PET-OMat-S (machine-learned potential) run on AlYO3 (R-3), pressurized to 4.5 GPa finished: atomic volume = 11.2 Å^3/atom; vs observed: AlYO3 (P63/mmc) at ambient pressure: volume = 12.34 Å³/atom (diffraction)
vdW-DF-cx run on CuPtFe6 (P4/mmm) (remark: doubtful: it includes the strain energy of another functional's geometry) finished: E_form = 0.06 eV atom⁻¹
PBE run on AlGa3N2P2 (Cmm2), (001)-plane biaxial strain: +2.4% finished: atomic volume = 16.4 Å^3/atom
LDA run on TaSbO5 (Pm), pressurized to 12 GPa (remark: doubtful) finished: lattice parameter c = 6.228 Å, mean nearest-neighbour distance = 1.886 Å, ⟨dNN⟩ (Sb site, 6-fold coordination) = 1.915 Å